At the DFT (r2SCAN) level, Na₂VNbO₆ (#225) (remark: doubtful) shows a hole mass (harmonic mean over directions) of 1.550 m_e. At the DFT (PBEsol) level, In₆N₅P (#8) (remark: doubtful: it includes the strain energy of another functional's geometry) shows a formation energy of -0.08 eV per atom. According to Stillinger-Weber (force field), CdZn₂Se₃ (#156) has a volume of 24.3 Å³ per atom. At the DFT (PBE) level, SnWO₅ (#6) shows a formation energy of -1.78 eV per atom. At the DFT (r2SCAN) level, Ag₃In₃SnSb (#6) shows a density of states within about 0.2 eV of the Fermi level of 0.362 states/eV per atom. According to PBE0, SrSc₂HfO₆ (#155) has a calculated smallest direct gap of 5.201 eV. At the DFT (PBEsol) level, Ni₅Mg₄Ga (#83) shows a density of states within about 0.2 eV of the Fermi level of 0.607 states/eV per atom. According to DFT (PBEsol), LiBi (#123) (+0.8% axial strain in the [100] direction) (remark: doubtful: the k-mesh, or the interpolation on it, may be too coarse) has a lowest optical phonon at the zone centre (negative if imaginary) of 180.7 cm⁻¹. According to hybrid DFT (HSE06), a two-dimensional crystal of ordered W₀.₅Mo₀.₅Se₂ (biaxial in-plane strain ε = -1%) has a calculated band gap of 2.05 eV. At the DFT (PBEsol) level, Si₂N₂O (#36) (+1% isotropic strain within the (001) plane) shows a lattice constant a of 9.020 Å, a lattice constant b of 5.576 Å, a lattice constant c of 4.853 Å, a density of 2.726 g/cm³, a mean distance to the nearest neighbour of 1.675 Å and a shortest distance from O to its first shell of neighbours of 1.639 Å. Experiment gives Si2N2O (Cmc21) a = 8.871, b = 5.491, c = 4.85 Å (diffraction, on the paper's own axes). Experiment gives unstrained Si2N2O (sinoite, Cmc21) a density of 2.84 g/cm³ (calculated density). At the DFT (PBE) level, ordered Hf₀.₇₅Ti₀.₂₅N (#221) (-1.5% isotropic strain within the (001) plane) shows a density of states within about 0.2 eV of the Fermi level of 0.381 states/eV per atom, an energy relative to the unstrained cell of 10.99 meV/atom and a mean in-plane stress, positive in tension of -10.40 GPa. According to RPBE+D3, Cu2O (Pn-3m) has a bulk modulus of 100 GPa. As measured, it has a bulk modulus of 110 GPa (cuprite, low-temperature limit). According to PET-MAD-S 1.6 (machine-learned potential), RbCu₃S₂ (#12) has a formation energy of -0.60 eV per atom. At the DFT-LDA level, ordered GeS₀.₂₅Se₀.₇₅ (#6) (at 2 GPa) (remark: doubtful) shows a hole mass (harmonic mean over directions) of 0.442 m_e. According to MACE-MPA-0 (machine-learned potential), ordered Sn₀.₅Si₁.₅GeC (#25) (remark: doubtful: it relaxed to a cell whose proportions differ from the given one's by over 8%; without LO-TO splitting) has a highest zone-center phonon of 663 cm⁻¹. According to DFT (PBE), CoPtPdNi (#6) (-0.5% isotropic strain within the (001) plane) has a magnetic moment of 0.83 μB per atom.